Simulation summary

1. PbSnSeTe (P3m1): r²SCAN+rVV10 mean atomic volume 37.0 Å³/atom
2. CClN (Pmmn, orthorhombic): PET-OMat-S+D3(BJ) (machine-learned potential) wavenumber of the lowest-lying optical phonon at the Brillouin zone centre (negative if imaginary) 58.51 cm^-1
3. NaLiZnO2 (P3m1, trigonal), -1.2% uniaxial strain along [0001]: GGA-PBEsol electron effective mass m* 0.27 m₀
4. AgBr3 (R-3m): B3LYP theoretical smallest direct gap 1.541 eV
5. Fe2NiSn3 (Cmmm, orthorhombic): BEEF-vdW mean atomic volume 18.1 Å³/atom
6. La2BiAs (P4/mmm), at 2 GPa: HSE density of states N(E) averaged over approximately E_F ± 0.2 eV 0.057 states/eV per atom
7. MnInGe (I4mm, tetragonal): SCAN+rVV10 formation energy 0.13 eV per atom
8. tungsten trisulfide (Pm-3m, cubic): GGA-PBEsol mean atomic volume 25.0 Å³/atom
9. Sn2Cd3S3Se2 (Imm2, orthorhombic): GGA-PBEsol electron effective mass m* 0.29 m₀
10. Au4Pb (I4/mmm): r²SCAN (remark: doubtful) c-axis length 5.149 angstrom
11. TaAu5 (P4/mmm, tetragonal), +1.5% uniaxial strain along [100]: PET-OMat-S (machine-learned potential) strain-induced change in total energy 0.871 meV atom⁻¹, σ_uniaxial (tensile > 0) 0.936 GPa
12. YScGe2O7 (C2, monoclinic): GGA-PBEsol (remark: without LO-TO splitting) highest optical phonon frequency at Γ 880 cm^-1
13. Sc3Au2Cu (P-3m1, trigonal): OFR2 (remark: doubtful: it includes the strain energy of another functional's geometry) formation energy -0.64 eV per atom
14. YNi5Al2 (I4/mmm, tetragonal): GGA-PBEsol formation energy -0.48 eV per atom
15. NiFe (P42/mmc, tetragonal), started as Pmmm: MS-B86bl (remark: doubtful: it includes the strain energy of another functional's geometry) energy per atom referenced to the P42/mmc structure 0.08 meV atom⁻¹
16. AgLi2IrH6 (P-3m1), +1% biaxial strain in the (0001) plane: r²SCAN mean atomic volume 10.9 Å³/atom
17. Te2Se (P63mc), started as P63mc: rev-vdW-DF2 mean atomic volume 30.0 Å³/atom
18. MnIr2Al3 (P4/mmm, tetragonal): rMS-RPBEl density of states N(E) averaged over approximately E_F ± 0.2 eV 0.335 states/eV per atom, spin polarization near the Fermi level -68.70 %, highest spin magnetic moment among all atomic sites 1.677 μB
19. Mg2CdCu4O7 (R3m, rhombohedral): MACE-MPA-0 (machine-learned potential) stiffness matrix element C44 15.07 GPa, Voigt-Reuss-Hill Poisson ratio ν_VRH 0.409, longitudinal wave velocity of the polycrystalline aggregate 5.400 km s⁻¹, transverse wave speed c_T in a polycrystalline solid 2.114 km s⁻¹, Debye temperature Θ_D from the average sound velocity 307.6 K
20. Mn2CrB6 (P6/mmm, hexagonal): GGA-PBEsol ρ 5.680 g cm⁻³, average nearest-neighbor distance 1.889 angstrom, lattice parameter a 5.159 angstrom, c-axis length 2.876 angstrom, Mn-site bond length averaged over the 12 nearest neighbours 2.240 angstrom
21. chalcopyrite AgTlTe2: PET-OMat-S (machine-learned potential) formation energy -0.14 eV per atom [experiment: AgTlTe2 (I-4m2): formation enthalpy = -71.51 kJ/mol (298 K, EMF)]
22. Gd2S3-type Sc2O3 (Pnma): PET-MAD-S 1.6 (machine-learned potential) mean atomic volume 10.4 Å³/atom [experiment: Sc2O3 (Ia-3): volume = 11.96 Å³/atom (diffraction)]
23. LaCrCl2F4 (I4/mmm, tetragonal), +1% biaxial strain in the (001) plane: HSE12s theoretical energy band gap 4.73 eV
24. LuCrB4 (Cmmm, orthorhombic), on the lattice of ScCrB4: GGA-PBEsol density of states N(E) averaged over approximately E_F ± 0.4 eV 0.237 states/eV per atom
25. Y8Te3 (R-3m, rhombohedral), at 8 GPa: r²SCAN lattice parameter a 3.771 angstrom, c-axis length 75.46 angstrom, ρ 5.864 g cm⁻³, average nearest-neighbor distance 3.120 angstrom, minimum first-shell distance around Y 2.955 angstrom, d_max from Y to its first coordination shell 3.771 angstrom
26. WPd8 (I4/mmm, tetragonal), on the lattice of WRu8: GGA-PBEsol density of states N(E) averaged over approximately E_F ± 0.2 eV 0.713 states/eV per atom, Voigt–Reuss–Hill shear modulus 106.3 GPa, isotropic Young's modulus in the Voigt–Reuss–Hill (VRH) scheme 286.3 GPa, stiffness matrix element C11 475.7 GPa, stiffness matrix element C12 184.9 GPa, stiffness matrix element C13 270.2 GPa
27. Zr3Pd2NiAl3 (P-62m, hexagonal): r²SCAN mean atomic volume 17.1 Å³/atom
28. Zr3NbAl2C2 (P3m1, trigonal): DFT-LDA (remark: doubtful: it includes the strain energy of another functional's geometry) formation energy -0.67 eV per atom
29. wurtzite-stannite MgCu2SiS4, -1% biaxial strain in the (001) plane: r²SCAN0 theoretical energy band gap 4.13 eV [experiment: unstrained MgCu2SiS4 (Pmn21): band gap = 3.2 eV (powder, UV/Vis/NIR diffuse reflectance)]
30. CaCuP (Amm2, orthorhombic): HSE mean atomic volume 18.8 Å³/atom
31. bismuth indate (Pnma, orthorhombic): r²SCAN formation energy -1.56 eV per atom
32. NiZnAs (F-43m): WC formation energy -0.25 eV per atom